Simulation summary

compound	space group	system	observed	functional	remark	result
IrSbP	P21/c	-	-	DFT-PBEsol	-	G_VRH 103.9 GPa; aggregate Young's modulus Y (VRH) 258.6 GPa; Hill-averaged Poisson ratio 0.245; polycrystalline longitudinal elastic wave velocity v_l 5.441 km s⁻¹; transverse wave speed c_T in a polycrystalline solid 3.164 km s⁻¹
Nb4AlC3 MAX phase	-	Al-site Co, 16.7% Co-doped	-	DFT (r2SCAN)	-	lattice constant a 3.141 Å; lattice parameter c 24.20 Å; mean distance between the dopant and its 12 nearest neighbours 2.996 Å; relative change in mean atomic volume -0.400 %
InGa2Te3	C2/m	2D sheet, thickness 1 layer	-	HSE06+D3	-	cleavage energy E_cl 0.2 J m-2
Pd12CuIn3	P4/mmm	Hg substituting for In (site 1 of 2), 1 in 6	-	r²SCAN+D3(BJ)-ATM+SOC	-	substitution energy E_sub 1.2 eV
Hf4RhCu	P4/mmm	-	-	DFT (LDA)	-	density of electronic states g(E) within roughly 0.4 eV on either side of the Fermi level 0.714 states/eV per atom
Rb2AgNiF6	Fm-3m	(110) surface, 11.9 Å film	-	r²SCAN+rVV10	-	density of electronic states g(E) within roughly 0.2 eV on either side of the Fermi level 0.131 states/eV per atom; spin polarisation of the electronic states near the Fermi level 100 %; largest local spin magnetic moment μ_spin 1.274 μ_B
Al2TeSSe	Cc	-	-	DFT-PBEsol	-	bulk modulus B 24 GPa
ordered Ta1.5Nb1.5Mo	R-3m	-	-	SOGGA	-	mean atomic volume 17 Å³/atom
TaMo3	Fm-3m	-	-	DFT-PBEsol	-	density of electronic states g(E) within roughly 0.2 eV on either side of the Fermi level 0.489 states/eV per atom; mean magnitude of the group velocity on the Fermi surface 6.922 10⁵ m/s
LaNi2Si2	P4/nmm	neutral Si-on-Ni antisite (4-fold site), 30-atom supercell, elemental reference states	-	rVV10	doubtful: it includes the strain energy of another functional's geometry	formation energy 0.4 eV
CdSn2As2	R-3m	-	-	DFT-PBEsol	-	mean atomic volume 24 Å³/atom
Mg2GeO4	Fddd	(001) surface, 5.4 Å thick	-	HISS	-	CBM depth below vacuum 2.9 eV
Bi2In2Sb2Te9	-	Sn substituting for Bi in a sheet, 1 in 4	-	DFT-PBEsol	-	substitution energy E_sub 0.1 eV
Co5Pd2Ni	R3m	-	-	PET-OMat-S (machine-learned potential)	-	single-crystal elastic constant C44 73.29 GPa; Hill-averaged Poisson ratio 0.296
MgPt2Al	I4/mmm	neutral missing Al atom, 32-atom supercell, elemental reference states	-	DFT (r2SCAN)	-	formation energy 1.8 eV
CuAlTe2	-	neutral missing Al atom in a sheet, 36-atom supercell, elemental reference states	-	DFT (r2SCAN)	doubtful	formation energy 2.1 eV
MgZrSn	P4/nmm	(100) surface, 10.2 Å thick	-	hybrid DFT (HSE06)	-	computed electronic band gap 0.0 eV
orthorhombic CuGeO3	Pmma	2D sheet, 2-layer-thick film	-	HSE03	not the ground state	magnetic moment per atom 0.2 μ_B/atom
VNi3	-	(10-10)-oriented slab, film thickness ~8 Å	-	DFT (LDA)	-	density of electronic states g(E) within roughly 0.2 eV on either side of the Fermi level 0.750 states/eV per atom
Ba2AlGa3O8	P3	-	-	WC	doubtful: it includes the strain energy of another functional's geometry	enthalpy of mixing ΔH_mix from the P6322 end members BaAl2O4 and BaGa2O4 2.746 meV atom⁻¹
IrAl3	P42/mnm	Ir-site Pt, 1 of 8 replaced	-	BLYP	-	computed electronic gap between occupied and empty levels 0.000 eV
Nb8Ni	I4/mmm	(110) surface, 6.8 Å thick	-	r²SCAN+rVV10	-	E_vac − E_F 4.7 eV
CoPS	P21/c	(001) surface, 13.3 Å thick	-	r²SCAN+rVV10	-	CBM depth below vacuum 5.0 eV
Y5P4S	I4/m	-	-	SevenNet-0 (machine-learned potential)	-	single-crystal elastic constant C44 33.17 GPa; Hill-averaged Poisson ratio 0.283; polycrystalline longitudinal elastic wave velocity v_l 5.828 km s⁻¹; transverse wave speed c_T in a polycrystalline solid 3.207 km s⁻¹; θ_D from the mean sound velocity 376.5 K
MgCd5S4Te2	P3m1	Te-site Se (next to 4 Cd), 1 of 8 replaced	-	hybrid DFT (HSE06)	-	substitution energy E_sub -0.5 eV
Nb3Au	Pm-3n	Au-site Mo, 1 of 8 replaced	-	HSE12s	-	density of electronic states g(E) within roughly 0.4 eV on either side of the Fermi level 0.922 states/eV per atom
ThNF	R-3m	-	band gap 3.0 eV (approximate experimental value)	sX-LDA	-	computed electronic band gap 2.9 eV
Ru3Co5Si8	R3	neutral Ru-on-Co antisite (next to 7 Si), 32-atom supercell, elemental reference states	-	DFT (r2SCAN)	-	formation energy -0.4 eV
La2IrAg	R-3m	(11-20) surface, 4.2 Å film	-	DFT (r2SCAN)	-	E_vac − E_F 3.0 eV
InSiTe3	P-31m	In-site Sr, 12.5% Sr-doped	-	TASK	-	computed widest band gap in the vicinity of the Fermi level 1.115 eV; computed electronic gap between occupied and empty levels 0.000 eV
YV4Fe8	I4/mmm	vanadium-site Ti, 1 of 8 replaced	-	DFT-PBEsol	doubtful	lattice constant a 8.333 Å; lattice parameter c 4.640 Å; mean distance between the dopant and its 14 nearest neighbours 2.689 Å; relative change in mean atomic volume 0.798 %
La6NiSn2	P31m	-	-	DFT (LDA)	doubtful: the cell's symmetry or starting geometry may have kept it from a lower structure	density of electronic states g(E) within roughly 0.4 eV on either side of the Fermi level 1.226 states/eV per atom